Calculated properties

| formula | symmetry | system | method | remark | result | experiment |
|---|---|---|---|---|---|---|
| InSc$_{2}$SbO$_{6}$ | R3, no. 146 | - | B3LYP | - | calculated smallest direct gap 3.548 eV | - |
| MoMnIrGe | F-43m | - | DFT-LDA | - | net magnetic moment 0.5 μB per atom | - |
| NiTi | P-3 | -0.5% uniaxial strain along [0001] | DFT (PBEsol) | - | density of states within about 0.4 eV of the Fermi level 1.192 states/eV per atom; energy relative to the unstrained cell 0.083 meV/atom; uniaxial stress, positive in tension -0.494 GPa | - |
| cubic Mn$_{2}$O$_{3}$ | - | - | PBEsol+SOC | - | largest spin moment on one atom 3.754 μB; largest orbital moment on one atom, in size 0.016 μB | Mn2O3 (Pbca): ordered moment 3.3 μB (for Mn, 2 K, neutron powder diffraction) |
| C$_{3}$H$_{6}$N$_{10}$O$_{3}$ | P1, no. 1 | under 8 GPa | DD-r2SCANH | - | calculated smallest direct gap 3.307 eV | - |
| MoTi$_{2}$N$_{3}$ | Immm, no. 71 | under 6 GPa | DFT-LDA | - | volume 9 Å³ per atom | - |
| SnZrS$_{2}$Se$_{2}$ | Cm, no. 8 | - | r2SCAN+D3(BJ) | - | volume 25 Å³ per atom | - |
| In$_{2}$TeSe | Fmmm, no. 69 | under biaxial strain of -1.5% in the (010) plane | hybrid DFT (HSE06) | - | calculated smallest direct gap 0.231 eV; energy relative to the unstrained cell 2.535 meV/atom; mean in-plane stress, positive in tension -0.879 GPa | - |
| Ta$_{2}$SrBa$_{2}$O$_{8}$ | R$\bar{3}$m, no. 166 | lattice fixed to that of Ba$_{2}$SrV$_{2}$O$_{8}$ | DFT (PBEsol) | - | calculated smallest direct gap 4.581 eV | - |
| AlCuAg$_{2}$S$_{4}$ | I$\bar{4}$, no. 82 | - | DFT (PBEsol) | - | formation energy -0.4 eV per atom | - |
| Zr4SnS10 | C2/m | - | SCAN+rVV10 | - | hole mass (harmonic mean over directions) 0.850 m_e | - |
| Sr$_{2}$Cs$_{2}$PAs | P4mm, no. 99 | - | B1WC | - | calculated smallest direct gap 2.117 eV | - |
| BiAu | P6$_{3}$/mmc, no. 194 | - | r2SCAN+SOC | - | formation energy 0.0 eV per atom | - |
| Ni$_{4}$RuCo$_{3}$Si$_{4}$ | P$\bar{1}$, no. 2 | under biaxial strain of +1% in the (100) plane | DFT (r2SCAN) | - | longest distance from Si to its first shell of neighbours 2.881 Å; strain normal to the (100) plane -0.873 % | - |
| Fe2PtCoNi4 | P4/mmm | - | DFT (PBEsol) | without LO-TO splitting | highest zone-center phonon frequency 268 cm⁻¹ | - |
| Pb$_{4}$Ni$_{3}$Pt$_{2}$ | P3m1, no. 156 | under 3 GPa | hybrid DFT (HSE06) | - | calculated band gap 0.0 eV | - |
| Ba$_{3}$Ge$_{4}$ | Cmmm, no. 65 | - | optB88-vdW | doubtful: the gap is so narrow that the bands may be crossed or inverted | calculated band gap 0.0 eV | - |
| TiW2Mn | P4/nmm | +1.2% biaxial strain in the (001) plane | DFT (r2SCAN) | - | lattice constant a 4.397 Å; lattice constant c 6.121 Å; density 13.20 g/cm³; mean distance to the nearest neighbour 2.648 Å; shortest distance from W to its first shell of neighbours 2.657 Å; longest distance from W to its first shell of neighbours 3.208 Å | - |
| C$_{16}$H$_{11}$IO | P1, no. 1 | - | DD-r2SCANH | - | calculated smallest direct gap 4.179 eV | - |
| Na2LaYS4 | P2/m | - | DFT (r2SCAN) | - | volume 24 Å³ per atom | - |
| C8H6Se2 | P21/c | - | DD-r2SCANH | - | calculated band gap 4.4 eV | - |
| Cr$_{2}$LuYO$_{8}$ | I$\bar{4}$m2, no. 119 | spins antiparallel between neighbouring (001) planes | hybrid DFT (HSE06) | - | largest spin moment on one atom 0.994 μB | - |
| NiCoFeV | Pmmm, no. 47 | under 3 GPa | DFT (PBEsol) | doubtful: the cells may be in different spin or electronic states, so their differences needn't come from the stated change | density of states within about 0.4 eV of the Fermi level 0.737 states/eV per atom; spin polarisation near the Fermi level -38.68 %; largest spin moment on one atom 1.679 μB | - |
| Sn$_{4}$Ti$_{5}$Hf | P4/m, no. 83 | under biaxial strain of -0.75% in the (001) plane | DFT (PBEsol) | - | density of states within about 0.2 eV of the Fermi level 0.916 states/eV per atom; energy relative to the unstrained cell 1.760 meV/atom; mean in-plane stress, positive in tension -1.605 GPa | - |
| HMnOI | Cmc2$_{1}$, no. 36 | - | SOGGA11 | doubtful | mean electron effective mass 1.85 electron masses | - |
| Ga5Sn3 | P4/mmm | - | DFT (PBEsol) | - | calculated band gap 0.0 eV | - |
| Sr2ZrNbO6 | C2/m | - | DFT (r2SCAN) | - | mean distance from the Nb site to its 6 nearest neighbours 2.025 Å | - |
| CrSi | P2$_{1}$3, no. 198 | under biaxial strain of +3% in the (111) plane | BEEF-vdW | - | calculated band gap 0.0 eV | unstrained CrSi (P213): band gap 0 eV (metallic, no gap) |
| Ga$_{2}$NP | Pmma, no. 51 | - | r2SCAN+D3(BJ) | - | formation energy -0.1 eV per atom | - |
| Cd$_{5}$OTe$_{4}$ | I$\bar{4}$m2, no. 119 | under uniaxial strain of -1.2% in the [001] direction | DFT (r2SCAN) | - | mean transverse strain 0.425 % | - |
| InCr4NiSe8 | F-43m | +2.25% uniaxial strain along [001], other dimensions held | DFT (r2SCAN) | - | spin polarisation near the Fermi level -53.62 %; largest spin moment on one atom 3.097 μB; uniaxial stress, positive in tension 1.927 GPa | - |
| GaIn$_{3}$As$_{4}$ | I4/mmm, no. 139 | - | PET-OMat-S (machine-learned potential) | - | volume 23 Å³ per atom | - |